First-principles data

PET-MAD-S 1.6 (machine-learned potential) run on TeMoO6 (P4/mmm) (remark: without LO-TO splitting) finished: maximum zone-center phonon frequency (no LO-TO splitting) = 922 cm^-1
DFT (LDA) run on B3 TiC finished: Poisson's ratio νH in the Hill approximation = 0.415, isotropic aggregate VP = 7.545 km s⁻¹, transverse elastic wave velocity in the polycrystal = 2.879 km s⁻¹, Debye temperature from elastic constants = 417.9 K [experimental value: TiC (Fm-3m): longitudinal speed of sound 10.09 km/s (ceramic, 96% dense, pulse-echo ultrasonic), transverse speed of sound 6.1 km/s (ceramic, 96% dense, pulse-echo ultrasonic), Debye temperature 935 K (single crystal, 295 K, from elastic constants, ultrasonic coherent pulse/cw velocities along [110]); TiC (phase not stated): Poisson's ratio 0.19 (near-stoichiometric)]
MACE-MPA-0 (machine-learned potential) run on TlInS2-II, [0001], [11-20] shear strain component = +6.75% finished: strain energy = 6.759 meV atom⁻¹, shear stress τ = 1.317 GPa
PBE+D3(BJ) run on α-NaS, -1% biaxial strain parallel to (0001) finished: calculated band gap = 0.8 eV
DFT-r2SCAN run on InScAl2N4 (P3m1) finished: conduction-band effective mass = 0.30 m₀
GFN1-xTB (tight binding) run on moissanite-6H (SiC) finished: conduction-band effective mass = 0.60 m₀ [experimental value: electron mass 0.61 m_e (6H)]
DFT (LDA) run on Cu2FeSnSe4 (I-42m) finished: magnetic moment per atom = 0.0 μB per atom
DFT-PBEsol run on Ce2BiO2 (I4/mmm), +1.5% biaxial strain parallel to (100) finished: unit-cell edge length c = 12.96 Å, theoretical density = 8.431 g/cc, avg. NN distance rNN = 2.539 Å, shortest bond length from O to its first coordination sphere = 2.303 Å, distance from oxygen to the furthest atom in its first coordination sphere = 2.337 Å, out-of-plane strain normal to (100) = -1.169 % [experimental value: unstrained Ce2BiO2 (I4/mmm): c = 13.74 Å (powder)]
DFT-PBE run on FeSi (Fm-3m) (remark: not the ground state) finished: mean atomic volume = 13 Å³/atom
WC run on KCuO (F-43m) finished: mean atomic volume = 16 Å³/atom [experimental value: KCuO (I-4m2): volume 19.82 Å³/atom (diffraction)]
rSCAN run on BaPbZr2O6 (Pmm2), -3% biaxial strain parallel to (001) (remark: doubtful) finished: directionally averaged hole effective mass (harmonic mean) = 0.904 m₀
r2SCAN+rVV10 run on TiWO5 (Pm) (remark: doubtful) finished: conduction-band effective mass = 0.75 m₀
vdW-DF2 run on Sr2AlBiO6 (P4/mmm), on the lattice of Sr2ScBiO6 (remark: doubtful) finished: DOS near EF (about ±0.2 eV) = 0.529 states/eV per atom
DFT-PBEsol run on ordered Mg0.5Zn0.5O (R-3m), ε_[0001] = -2%, uniaxial finished: lowest zone-center optical phonon frequency (negative if imaginary) = 175.1 cm^-1, average ε∞ = 4.014
DFT-r2SCAN run on MnRu3 (P63/mmc) finished: DOS near EF (about ±0.2 eV) = 0.900 states/eV per atom
DFT-PBEsol run on Ga4N3P (Amm2) finished: enthalpy of formation = -0.3 eV atom⁻¹
DFT-PBEsol run on Rb3Ge3Br2ClI6 (Cm) finished: mean atomic volume = 37 Å³/atom
DFT-HSE06 run on Sc2InAlN4 (Pmmm), P = 20 GPa finished: calculated band gap = 1.9 eV
DFT-PBEsol run on GaAl3P2As2 (Pm), uniaxial [001] strain of +2.4%, laterally clamped finished: calculated direct band gap = 1.083 eV
PBE+D3(BJ) run on tetradymite-type Sb2SeTe2, +1.5% (0001) biaxial strain, out-of-plane dimension fixed finished: avg. NN distance rNN = 3.006 Å, shortest bond length from Te to its first coordination sphere = 3.003 Å, distance from tellurium to the furthest atom in its first coordination sphere = 3.003 Å
PBE0@PBE run on ordered In0.5Al0.5N (P3m1), uniaxial [0001] strain of +3%, laterally clamped finished: calculated direct band gap = 2.127 eV [experimental value: In0.5Al0.5N (alloy, wurtzite, P63mc): optical gap 2.56 eV (film, sputtered on sapphire, degenerate n-type 10^20-10^21 cm-3, Burstein-Moss shifted)]
PET-OMat-S (machine-learned potential) run on Mn2PdZn (P4/mmm) (remark: not the ground state) finished: single-crystal elastic constant C11 = 104.3 GPa, single-crystal elastic constant C12 = 128.7 GPa, single-crystal elastic constant C13 = 101.7 GPa, single-crystal elastic constant C33 = 153.7 GPa, single-crystal elastic constant C44 = 75.51 GPa
DFT-PBE run on PdSb4 (Ccce) finished: mean atomic volume = 26 Å³/atom
r2SCAN+D3(BJ) run on HfZrSe3Te (P3m1) finished: DOS near EF (about ±0.2 eV) = 0.133 states/eV per atom
DFT-r2SCAN run on CoPtPAs (Pmm2), using the CoNiPAs cell parameters finished: DOS near EF (about ±0.2 eV) = 0.462 states/eV per atom
r2SCAN+rVV10 run on 1T-PtTe2 finished: mean atomic volume = 25 Å³/atom [experimental value: volume 24.43 Å³/atom (diffraction)]
AM05 run on CuCo7O8 (R-3m), using the LiCo7O8 cell parameters finished: maximum local spin moment = 2.355 μ_B
DFT-HSE06 run on BaSb2Te4, two-dimensional crystal, using the PbSb2Te4 cell parameters finished: electron affinity (EA) = 4.1 eV
PET-OMat-S (machine-learned potential) run on VCrSi2 (P21) finished: lowest zone-center optical phonon frequency (negative if imaginary) = 163.3 cm^-1
DFT (LDA) run on fcc Fe (Fm-3m) (remark: not the ground state) finished: DOS near EF (about ±0.2 eV) = 1.539 states/eV per atom, average Fermi velocity = 3.935 10⁵ m/s, maximum local spin moment = 0.000 μ_B [experimental value: ordered moment 0.7 μB (fcc, for Fe, metastable fcc phase)]
DFT-PBEsol run on LaYAl2O6 (I-42m), P = 4 GPa finished: mean atomic volume = 10 Å³/atom
DFT-PBEsol run on Cd5HgS6 (P3m1), [0001], [11-20] shear strain component = +3.38% finished: directionally averaged hole effective mass (harmonic mean) = 0.268 m₀, strain energy = 1.305 meV atom⁻¹, shear stress τ = 0.495 GPa